Calculated properties

rhombohedral YbZnS2 (R-3m), at a pressure of 6 GPa by GGA-PBE -> mean electron mass 0.32 electron masses
tetragonal YBi2O4Cl (P4/mmm), [001] axis strained uniaxially by +0.75% by revTPSS -> volume 16.7 Å³ per atom [observed: unstrained YBi2O4Cl (P4/mmm): volume = 16.46 Å³/atom (diffraction)]
B2SbN (P-4m2) by WC -> density of states within about 0.2 eV of the Fermi level 0.353 states/eV per atom, mean Fermi velocity 6.357 10⁵ m/s
Hf3Nb3C2N4 (Cm) by r²SCAN -> volume 11.4 Å³ per atom
AgPd2Sn (F-43m) by RPBE -> energy of formation -0.24 eV per atom
rhombohedral NiAl (R-3m) by r²SCAN -> density of states within about 0.2 eV of the Fermi level 0.376 states/eV per atom, mean Fermi velocity 6.625 10⁵ m/s
monoclinic TiReS2Se2 (Pm) by LDA -> density of states within about 0.4 eV of the Fermi level 0.488 states/eV per atom
trigonal In3Al3N4As2 (P3m1) by PET-OMAD-S (machine-learned potential) -> volume 16.7 Å³ per atom